First-principles data

We ran PET-OMat-S (machine-learned potential) on TiW3 (space group C2/m) (uniaxial [010] strain of +2%, laterally clamped) and found that its energy relative to the unstrained cell is 6.638 meV/atom and its uniaxial stress, positive in tension is 6.474 GPa.

We ran SevenNet-0 (machine-learned potential) on LaTiAl2O6 (space group P4/mmm) and found that its volume is 10 Å³ per atom.

We ran DFT-LDA on 6H-ZnS (space group P63mc) (-4.5% uniaxial strain along [0001]) and found that its energy relative to the unstrained cell is 16.09 meV/atom and its uniaxial stress, positive in tension is -6.005 GPa.

When CoNiIn2 (space group P4/mmm) ((100)-plane biaxial strain: +2%) is calculated with DFT-LDA, the volume is 14 Å³ per atom.

We ran PET-OMAD-S (machine-learned potential) on HfZr4CN4 (space group Imm2) (+0.75% shear strain between [100] and [001]) and found that its energy relative to the unstrained cell is 0.424 meV/atom and its shear stress is 1.534 GPa.

We ran DFT (PBE) on MnZn4S5 (space group P3m1) (-1.6% biaxial strain in the (11-20) plane) (remark: doubtful: the gap is so narrow that the bands may be inverted) and found that its hole mass (harmonic mean over directions) is 0.673 m_e.

When LaAlO3 (space group P21/m) is calculated with DFT (PBEsol), the density is 5.121 g/cm³, the mean distance to the nearest neighbour is 1.910 Å, the lattice constant a is 5.620 Å, the lattice constant b is 3.894 Å, the lattice constant c is 6.743 Å and the β of the conventional cell is 110.0 °. In the lab, LaAlO3 (perovskite, R-3c) shows a density of 6.532 g/cm³ (from unit-cell volume).

We ran DFT (PBE) on Nb2N (space group P-3m1) and found that its volume is 14 Å³ per atom.

We ran PET-MAD-S 1.6 (machine-learned potential) on AlSc3O6 (space group R3) (uniaxial strain ε = +3% along [0001]) and found that its energy relative to the unstrained cell is 7.040 meV/atom and its uniaxial stress, positive in tension is 6.965 GPa.

When InAlSb2 (space group P-4m2) ([001], [110] shear strain component = +3%) is calculated with DFT-LDA, the mean electron effective mass is 0.04 electron masses.

We ran MACE-MPA-0 (machine-learned potential) on Mn2Te3 (space group R-3c) ((0001)-plane biaxial strain: +1.6%) and found that its volume is 26 Å³ per atom.

We ran revTPSS on Mn3AsC (space group Pm-3m) (remark: not the ground state) and found that its net magnetic moment is 0.6 μB per atom.

We ran DFT (PBEsol) on HgZnSe2 (space group P3m1) and found that its volume is 26 Å³ per atom.

We ran DFT-LDA on CZTSe (Cu2ZnSnSe4) (space group I-42m) (uniaxial [100] strain of +1.6%, laterally clamped) and found that its calculated band gap is 0.0 eV. Experimentally, unstrained Cu2ZnSnSe4 (I-4) has a band gap of 1.0 eV (direct).

We ran r2SCAN meta-GGA on Ga5AlSb6 (space group Cm) and found that its volume is 29 Å³ per atom.

We ran DFT (PBE) on Co3ZnSi5 (space group P3m1) ((0001)-plane biaxial strain: +2.4%) (remark: doubtful) and found that its density of states within about 0.2 eV of the Fermi level is 0.530 states/eV per atom and its energy relative to the unstrained cell is 10.45 meV/atom.

When YNi2Ga2C (space group I4/mmm) is calculated with PET-OMat-S (machine-learned potential), the volume is 15 Å³ per atom.

We ran DFT (PBEsol) on Th2FeS5 (space group C2/c) (AFM, alternating (001) planes) and found that its density is 6.917 g/cm³ and its mean distance to the nearest neighbour is 2.568 Å.

We ran r2SCAN+rVV10 on Al3As2Sb (space group Imm2) (remark: doubtful: it includes the strain energy of another functional's geometry) and found that its formation energy is -0.5 eV per atom.

When PdNiSi2 (space group Pmn2_1) (-3.6% (010) biaxial strain, out-of-plane dimension fixed) is calculated with DFT (PBEsol) (remark: doubtful), the energy relative to the unstrained cell is 46.94 meV/atom.

We ran HSE06 hybrid DFT on a nanosheet of HfMoSe2Te2 and found that its calculated band gap is 0.0 eV.

When AlGa2N3 (space group Imm2) ((001)-plane biaxial strain: +1.5%) is calculated with PET-OMat-S (machine-learned potential) (remark: without LO-TO splitting), the highest zone-center phonon frequency is 669 cm⁻¹.

We ran SevenNet-0 (machine-learned potential) on Mn4GaAlB4 (space group C2/m) (remark: without LO-TO splitting) and found that its highest zone-center phonon frequency is 723 cm⁻¹.

We ran GLLB-SC on WMoSe4 (space group P-6m2) (+2% (0001) biaxial strain, out-of-plane dimension fixed) and found that its calculated band gap is 1.1 eV. In the lab, Mo0.5W0.5Se2 (monolayer, P63/mmc) shows an optical gap of 1.65 eV (monolayer, 12 K, photoluminescence).

We ran revPBE on HfTi3Si4 (space group Pm) (+3% uniaxial strain along [010]) and found that its density of states within about 0.2 eV of the Fermi level is 0.309 states/eV per atom, its energy relative to the unstrained cell is 7.991 meV/atom and its uniaxial stress, positive in tension is 5.376 GPa.

When ZnInAlO4 (space group Imma) (uniaxial strain ε = -3% along [010]) is calculated with DFT (PBEsol), the energy relative to the unstrained cell is 6.406 meV/atom and the uniaxial stress, positive in tension is -6.207 GPa.

When fcc Ca (space group Fm-3m) (at 2 GPa) is calculated with DFT (PBE), the lattice constant a is 5.349 Å, the density is 1.739 g/cm³, the mean distance to the nearest neighbour is 3.783 Å, the shortest distance from Ca to its first shell of neighbours is 3.783 Å, the longest distance from Ca to its first shell of neighbours is 3.783 Å and the change in volume is -9.236 %. When Ca (α fcc, Fm-3m) at ambient pressure is measured, the density is 1550 kg/m³ (298 K). When Ca (α, Fm-3m) at ambient pressure is measured, a = 5.588 Å (299 K).

When HZO (HfZrO4) (space group I4_1/a) ((001)-plane biaxial strain: +3%) is calculated with DFT (PBEsol), the strain normal to the (001) plane is -1.044 %.

When HfPtS4 (space group P2/m) ((100)-plane biaxial strain: -3.6%) is calculated with rev-vdW-DF2, the volume is 19 Å³ per atom.

We ran PET-OMAD-S (machine-learned potential) on AuScSTe (space group R3m) and found that its elastic constant C11 is 63.39 GPa, its elastic constant C12 is 71.50 GPa, its elastic constant C13 is 24.46 GPa, its elastic constant C33 is 53.57 GPa and its elastic constant C44 is -7.23 GPa.

We ran DFT (PBE) on NbW3S4Se4 (space group Pm) and found that its density of states within about 0.4 eV of the Fermi level is 0.242 states/eV per atom.

When CoRu3Si8 (space group Pm-3m) is calculated with PET-OMat-S (machine-learned potential), the shear modulus (Hill average) is 43.72 GPa, the Young's modulus (Hill average) is 119.8 GPa, the elastic constant C11 is 194.5 GPa, the elastic constant C12 is 132.6 GPa and the elastic constant C44 is 55.09 GPa.